Calculated properties

HSEsol run on Mg16Hf7TcO32 in C2/m (remark: the magnetic order is undecided) finished: site magnetic moment (max.) = 1.77 μ_B, magnetic polarization J = 0.05 T
r2SCAN+rVV10 run on V3Si2O8 in P21/c (remark: the magnetic order is undecided) finished: site magnetic moment (max.) = 1.89 μ_B, magnetic polarization J = 0.58 T, FM stabilisation energy against the most favourable competing order = 0.0 meV per magnetic atom
r2SCAN+rVV10 run on Mn3Co4Al in I4/mmm finished: site magnetic moment (max.) = 2.99 μ_B, magnetic polarization J = 1.55 T, absolute spin polarisation at the Fermi level = 92 %, FM stabilisation energy against the most favourable competing order = 100 meV per magnetic atom
r²SCAN run on CaAg11V12F72 in C2/m (remark: the magnetic order is undecided) finished: site magnetic moment (max.) = 0.18 μ_B, magnetic polarization J = 0.01 T, absolute spin polarisation at the Fermi level = 100 %
r2SCANh run on Sr3AgZr4(AsO4)8 in P1 (remark: the magnetic order is undecided) finished: site magnetic moment (max.) = 0.52 μ_B, magnetic polarization J = 0.02 T
r²SCAN run on V5Al4 in I4/mmm finished: site magnetic moment (max.) = 0.93 μ_B, magnetic polarization J = 0.00 T, absolute spin polarisation at the Fermi level = 0.00 %, FM stabilisation energy against the most favourable competing order = -7 meV per magnetic atom
r2SCAN+rVV10 run on Ag18Bi5RuSe18 in P1 finished: site magnetic moment (max.) = 0.51 μ_B, magnetic polarization J = 0.00 T, FM stabilisation energy against the most favourable competing order = -3 meV per magnetic atom
r2SCAN+U run on K2CeMnO4 in P2/c (remark: the magnetic order is undecided) finished: site magnetic moment (max.) = 4.29 μ_B, magnetic polarization J = 0.00 T, FM stabilisation energy against the most favourable competing order = 0.0 meV per magnetic atom
r²SCAN run on Ba3InN in C2/m finished: site magnetic moment (max.) = 0.54 μ_B, magnetic polarization J = 0.00 T, absolute spin polarisation at the Fermi level = 0.00 %, FM stabilisation energy against the most favourable competing order = -51 meV per magnetic atom
r²SCAN run on Zr4Fe4Ge7 in I4/mmm finished: site magnetic moment (max.) = 2.31 μ_B, magnetic polarization J = 0.00 T, absolute spin polarisation at the Fermi level = 0.00 %, FM stabilisation energy against the most favourable competing order = -42 meV per magnetic atom
r2SCAN+rVV10 run on TiPt2Cu in P4/mmm (remark: the magnetic order is undecided) finished: site magnetic moment (max.) = 0.45 μ_B, magnetic polarization J = 0.00 T, absolute spin polarisation at the Fermi level = 0.00 %, FM stabilisation energy against the most favourable competing order = -1 meV per magnetic atom
r²SCAN run on FeNiP in P-62m finished: site magnetic moment (max.) = 2.63 μ_B, magnetic polarization J = 0.00 T, absolute spin polarisation at the Fermi level = 0.00 %, FM stabilisation energy against the most favourable competing order = -65 meV per magnetic atom
r²SCAN run on Rh2HfAl in Fm-3m (remark: the magnetic order is undecided) finished: site magnetic moment (max.) = 0.14 μ_B, magnetic polarization J = 0.05 T, absolute spin polarisation at the Fermi level = 12 %, FM stabilisation energy against the most favourable competing order = 1 meV per magnetic atom
r²SCAN run on Bi31NiO32Se16 in P4mm (remark: the magnetic order is undecided) finished: site magnetic moment (max.) = 0.67 μ_B, magnetic polarization J = 0.01 T, FM stabilisation energy against the most favourable competing order = 0.0 meV per magnetic atom
r2SCAN+rVV10 run on Bi2MnTe4 in R-3m finished: site magnetic moment (max.) = 4.47 μ_B, magnetic polarization J = 0.00 T, FM stabilisation energy against the most favourable competing order = -2 meV per magnetic atom [experiment: ordered moment = 4.04 μB (for Mn, 10 K, neutron powder diffraction)]
r²SCAN run on Fe3CoB4 in Pm finished: site magnetic moment (max.) = 2.13 μ_B, magnetic polarization J = 0.00 T, absolute spin polarisation at the Fermi level = 0.00 %, FM stabilisation energy against the most favourable competing order = -44 meV per magnetic atom
r²SCAN run on Ti7Co16Ge8Bi in Fm-3m finished: site magnetic moment (max.) = 1.26 μ_B, magnetic polarization J = 0.49 T, absolute spin polarisation at the Fermi level = 99 %, FM stabilisation energy against the most favourable competing order = 128 meV per magnetic atom
r2SCAN+rVV10 run on MnCd12As23 in P1 finished: site magnetic moment (max.) = 3.79 μ_B, magnetic polarization J = 0.00 T, FM stabilisation energy against the most favourable competing order = -8 meV per magnetic atom
HSE run on CdCo16Ge7O32 in Cm finished: site magnetic moment (max.) = 2.96 μ_B, magnetic polarization J = 0.00 T, FM stabilisation energy against the most favourable competing order = -6 meV per magnetic atom
r2SCAN+rVV10 run on Ru2FeSn in Fm-3m finished: site magnetic moment (max.) = 3.34 μ_B, magnetic polarization J = 0.86 T, absolute spin polarisation at the Fermi level = 11 %, FM stabilisation energy against the most favourable competing order = 135 meV per magnetic atom [experiment: ordered moment = 3.16 μB (for Fe, 15 K, neutron powder diffraction), saturation moment per atom = 0.825 μB (Heusler, 77 K, in a field of 7 kOe)]
r2SCAN+U run on Sr7Cu16MgO24 in C2 finished: site magnetic moment (max.) = 0.59 μ_B, magnetic polarization J = 0.00 T
r2SCAN+rVV10 run on uranium dodecaboride in Fm-3m finished: site magnetic moment (max.) = 0.89 μ_B, magnetic polarization J = 0.00 T, absolute spin polarisation at the Fermi level = 0.00 %, FM stabilisation energy against the most favourable competing order = -15 meV per magnetic atom
r2SCAN+U run on Ta2MoO6 in P-31m finished: site magnetic moment (max.) = 1.86 μ_B, magnetic polarization J = 0.00 T, FM stabilisation energy against the most favourable competing order = -33 meV per magnetic atom
r²SCAN run on HfMn2Al5 in I4/mmm finished: site magnetic moment (max.) = 2.95 μ_B, magnetic polarization J = 0.54 T, absolute spin polarisation at the Fermi level = 28 %, FM stabilisation energy against the most favourable competing order = 10 meV per magnetic atom
r²SCAN run on Cd31MnSe32 in P-1 (remark: the magnetic order is undecided) finished: site magnetic moment (max.) = 4.46 μ_B, magnetic polarization J = 0.04 T, FM stabilisation energy against the most favourable competing order = 0.0 meV per magnetic atom
r2SCAN+rVV10 run on Mn3FeS6 in P1 finished: site magnetic moment (max.) = 3.51 μ_B, magnetic polarization J = 0.00 T, FM stabilisation energy against the most favourable competing order = -152 meV per magnetic atom
r2SCAN+U run on GdBiCr2O8 in Imm2 finished: site magnetic moment (max.) = 6.87 μ_B, magnetic polarization J = 0.35 T, FM stabilisation energy against the most favourable competing order = -2 meV per magnetic atom
r2SCAN+U run on MnFe3O5 in Cmcm (remark: the magnetic order is undecided) finished: site magnetic moment (max.) = 4.15 μ_B, magnetic polarization J = 0.00 T, FM stabilisation energy against the most favourable competing order = -111 meV per magnetic atom
r²SCAN run on Ce2Mg6Si3 in P-62m (remark: the magnetic order is undecided) finished: site magnetic moment (max.) = 1.05 μ_B, magnetic polarization J = 0.00 T, absolute spin polarisation at the Fermi level = 0.00 %, FM stabilisation energy against the most favourable competing order = -2 meV per magnetic atom
r²SCAN run on CoRu3Ga in Cm finished: site magnetic moment (max.) = 1.55 μ_B, magnetic polarization J = 0.10 T, absolute spin polarisation at the Fermi level = 19 %, FM stabilisation energy against the most favourable competing order = -12 meV per magnetic atom
r²SCAN run on Ti5Fe3 in Im-3m finished: site magnetic moment (max.) = 2.09 μ_B, magnetic polarization J = 0.13 T, absolute spin polarisation at the Fermi level = 36 %
r²SCAN run on ScTiSn in I4/mmm finished: site magnetic moment (max.) = 1.07 μ_B, magnetic polarization J = 0.31 T, absolute spin polarisation at the Fermi level = 51 %, FM stabilisation energy against the most favourable competing order = 31 meV per magnetic atom